| Compound | Space group | Case | experiment | Functional | Remark | Result |
|---|---|---|---|---|---|---|
| tetragonal SrMoFeP2 | I-4m2, tetragonal | - | - | MS-PBEl | - | ΔHf -0.66 eV atom⁻¹ |
| hexagonal CrMnGe | P63/mmc, hexagonal | - | - | PBEsol+SOC | doubtful | magnetic moment 0.21 μB/atom |
| tetragonal Zr2Co2Sn | P4/mbm, tetragonal | - | - | GGA-PBEsol | - | computed VBM–CBM gap 0.00 eV |
| orthorhombic lead zirconium oxide | Amm2, orthorhombic | uniaxial strain ∥ [001]: +1.5%, transverse dimensions constant | - | AK13 | - | orientationally averaged effective hole mass (harmonic average) 0.800 m_0 |
| BaMgAl3 | I-4m2 | - | - | r²SCAN | without LO-TO splitting | ω_max(Γ) 309 cm^-1 |
| α-nitrogen | Pa-3, cubic | - | N2 (Pa-3): optical gap = 8.5 eV (film, 6 K, VUV absorption) | r2SCAN+D3(BJ) | - | computed VBM–CBM gap 7.84 eV |
| BaSrSc4O8 | P-31m | - | - | LAK | - | computed VBM–CBM gap 4.55 eV |
| orthorhombic copper germanium sulfide | Imm2, orthorhombic | under 10 GPa | Cu2GeS3 (Cc) at ambient pressure: band gap = 1.65 eV (powder, 295 K, quantum-efficiency edge) | HSE06 | - | computed Eg (direct) 1.015 eV |
| trigonal Ta3MoW2C3 | P3m1, trigonal | - | - | MACE-MPA-0 (machine-learned potential) | - | bulk modulus B0 306 GPa |
| trigonal TiNbC | P3m1, trigonal | P3m1 ordered phase, 50% dissimilar pairs | - | r²SCAN | - | density of electronic states g(E) within roughly 0.4 eV on either side of the Fermi level 0.750 states/eV per atom; configurational energy relative to the ordered P-3m1 structure containing 12% unlike pairs 9.500 meV/atom |
| SmS2 | P4/nmm | - | - | r2SCAN+D3(BJ) | doubtful: it includes the strain energy of another functional's geometry | E − E(P21/c) 79.34 meV/atom |
| TiS | P-6m2 | +2.4% biaxial strain in the (11-20) plane | - | LDA | - | density of electronic states g(E) within roughly 0.2 eV on either side of the Fermi level 0.198 states/eV per atom; average vF 2.047 10⁵ m/s |
| Heusler FeCo2Ge | Fm-3m | - | - | GGA-PBEsol | - | average vF 2.188 10⁵ m/s; spin polarization around the Fermi energy -66.50 %; largest local magnetic moment (spin contribution) 2.804 Bohr magnetons |
| monoclinic Zn2MgWO6 | P21/c, monoclinic | - | - | GGA-PBEsol | doubtful | electron effective mass 1.02 m_0 |
| rhombohedral FrCrS2 | R-3m, rhombohedral | - | - | PBEsol+SOC | - | magnetic moment 0.75 μB/atom |
| NaCl-type indium monotelluride | - | uniaxial strain ∥ [111]: +2.4%, transverse dimensions constant | - | GGA-PBEsol | - | density of electronic states g(E) within roughly 0.2 eV on either side of the Fermi level 0.470 states/eV per atom; average vF 9.914 10⁵ m/s; energy relative to the unstrained structure 2.960 meV/atom; longitudinal stress in uniaxial tension (+) or compression (−) 1.614 GPa |
| tetragonal WFe3Si2 | P4/mmm, tetragonal | under 12 GPa | - | GGA-PBEsol | - | computed VBM–CBM gap 0.00 eV |
| monoclinic PbBi2Te2Se2 | P2/m, monoclinic | - | - | revTPSS | - | electron effective mass 0.25 m_0 |
| tetragonal HfTiGa4Al6 | I-42m, tetragonal | - | - | rev-vdW-DF2 | - | density of electronic states g(E) within roughly 0.4 eV on either side of the Fermi level 0.415 states/eV per atom |
| orthorhombic CoNiCu3 | Imm2, orthorhombic | - | - | r²SCAN | - | mean atomic volume 11.2 Å³ per atom |
| rhombohedral GaCoF6 | R-3, rhombohedral | - | - | TM | - | density of electronic states g(E) within roughly 0.2 eV on either side of the Fermi level 0.639 states/eV per atom; spin polarization around the Fermi energy -99.98 %; largest local magnetic moment (spin contribution) 3.175 Bohr magnetons |
| tetragonal Ba2Ag4InSi3 | P-4m2, tetragonal | - | - | GGA-PBEsol | - | density of electronic states g(E) within roughly 0.2 eV on either side of the Fermi level 0.482 states/eV per atom; Voigt–Reuss–Hill shear modulus 33.08 GPa; Young's modulus (Voigt–Reuss–Hill average) 85.77 GPa; elastic tensor component C11 116.7 GPa; elastic tensor component C12 33.64 GPa; elastic tensor component C13 56.61 GPa |
| MgMn2C | R3m | - | - | GGA-PBEsol | without LO-TO splitting | ω_max(Γ) 655 cm^-1 |
| AgSc4AlSe8 | P-42m | -2.4% uniaxial strain along [100] | - | r²SCAN | - | orientationally averaged effective hole mass (harmonic average) 1.229 m_0; energy relative to the unstrained structure 0.903 meV/atom; longitudinal stress in uniaxial tension (+) or compression (−) -0.381 GPa |